DFT results

MoN (P63/mmc), point defect W_{Mo} (site 1 of 2), 6.25% W; r²SCAN; lattice constant a: 2.846 Å; lattice constant c: 11.40 Å; mean distance from the doped site to its 6 nearest neighbours: 2.119 Å; change in volume per atom: 0.127 %
ordered YSc0.5Al1.5N3 (Pmmm); GGA-PBE (remark: doubtful: the cell and its end members may not have kept one structure); energy of mixing from YSc2N3 and YAl2N3 in the Pmmm structure: 106.8 meV/atom
dhcp Al (P63/mmc), (0001) surface, 4.7 Å film; DFT-LDA (remark: doubtful: it includes the strain energy of another functional's geometry); surface energy: 0.92 J/m² [experimental value: Al (Fm-3m): mean surface energy = 1.14 J/m² (at 23-32% of melting temperature, possibly oxidized surface, void annealing)]
Bi2OSe2(100) slab (P4/nmm), 4.0 Å film; GGA-PBE; computed smallest direct gap: 1.112 eV
MoTe4Br, two-dimensional crystal; GGA-PBE; ionization potential: 5.01 eV
TiAl3, (100) thin film, about 10 Å thick, with Ag for the outermost Al; RPBE; work function: 3.90 eV
ScSbSe2Te (R3m), two-dimensional crystal, 1 layer; PBE+D3(BJ); computed smallest direct gap: 0.608 eV
RuNbO4 (Cmmm), (100) surface, 9.7 Å film; GGA-PBE (remark: doubtful: it includes the strain energy of another functional's geometry); surface energy: 1.04 J/m²
NiClI (R3m), sheet, 2 layers; HSE03; net moment: 0.67 μB per atom
ordered Na0.75Li0.25CuO (Imm2); GGA-PBEsol; hole mass (harmonic mean over directions): 3.033 m_e; highest zone-centre vibration of the computed cell: 619.1 cm⁻¹
Sb2FeGaO6 (R3); GGA-PBE; largest spin moment on one atom: 3.939 μB
α-SnSe (Pnma), two-dimensional crystal, 3 layers; HSE06@PBE; ionization potential: 4.62 eV [experimental value: SnSe (orthorhombic (GeS-type, Pnma)): ionisation energy = 4.92 eV ((100) face, XPS secondary cut-off)]
NiSi2 (Fm-3m), (110) surface, 9.6 Å film; r²SCAN; surface energy: 1.28 J/m²
AuScO2(10-10) slab (P63/mmc), 13.9 Å film; GGA-PBEsol; ionization potential: 5.15 eV
alpha-PbO2-type GeO2(001) slab, 9.7 Å film; GGA-PBE; mean distance to the nearest neighbour: 1.811 Å; distance between the film's outermost nuclei: 9.286 Å; shortest distance between two atoms: 1.756 Å
ScInGa2Se6 (P-3m1), point defect Ga_{Sc}⁰, 40-atom cell, from the pure elements; DFT-LDA (remark: doubtful: it includes the strain energy of another functional's geometry); defect formation energy: 2.54 eV
Au3Ag (R-3m), neutral Au vacancy (site 4 of 4), 32-atom cell; r²SCAN (remark: doubtful); density of states within about 0.4 eV of the Fermi level: 0.323 states/eV per atom
ordered Mg3Sb0.5As1.5 (Cm), point defect V_{Mg}⁰ (site 6 of 6), 30-atom cell; GGA-PBE (remark: doubtful); net spin moment of the cell: 0.120 μB; largest spin moment on one atom: 0.006 μB
Th4Al7Zn (Cmm2), close pair; r2SCAN+SOC (remark: doubtful: it includes the strain energy of another functional's geometry); interaction energy of the pair (negative for attraction): 0.007 eV
wurtzite ZnS (P63mc), point defect Cd_{Zn}, 1 in 18; GGA-PBEsol; substitution energy: 0.50 eV
1T-HfS2 (P-3m1), two-dimensional crystal, 3 layers; optB88-vdW; electron affinity: 5.42 eV
Zr2Fe (I4/mcm), point defect Mn_{Fe}, 25% Mn; GGA-PBEsol; density of states within about 0.4 eV of the Fermi level: 1.143 states/eV per atom
Pt (Fm-3m); EAM (force field); volume: 15.1 Å³ per atom [experimental value: volume = 15.09 Å³/atom (diffraction)]
Si6C5Ge (P1); GGA-PBEsol; density of states within about 0.4 eV of the Fermi level: 0.085 states/eV per atom
PtCu5 (C2/m); MACE-MPA-0 (machine-learned potential); energy of formation: -0.07 eV per atom
bcc In; GGA-PBEsol; volume: 25.8 Å³ per atom [experimental value: In (I4/mmm): volume = 26.02 Å³/atom (diffraction)]
Ba2OS(11-20) slab (P3m1), 4.6 Å film; DFT-LDA; electron affinity: 1.95 eV
beta-V2O5, two-dimensional crystal, 2 layers; PBE+D3(BJ); electron affinity: 7.17 eV [experimental value: V2O5 (Pmmn): electron affinity = 6.46 eV]
Hf2Nb3WN6 (P3m1), neutral W vacancy, 48-atom cell; GGA-PBE; density of states within about 0.4 eV of the Fermi level: 0.315 states/eV per atom
W2CrMoO12 (P4); GGA-PBEsol; density: 5.644 g/cm³; mean distance to the nearest neighbour: 1.773 Å; lattice constant a: 5.113 Å; lattice constant c: 7.966 Å; mean distance from Mo to its 5 nearest neighbours: 1.848 Å; mean distance from Cr to its 5 nearest neighbours: 1.756 Å
IrPtSi2 (P21/m); GGA-PBEsol; lattice constant a: 5.417 Å; lattice constant b: 3.544 Å; lattice constant c: 6.028 Å; density: 12.73 g/cm³; mean distance to the nearest neighbour: 2.405 Å; β of the conventional cell: 90.60 °
In3Al2NAs4 (R3m); GGA-PBEsol; volume: 23.3 Å³ per atom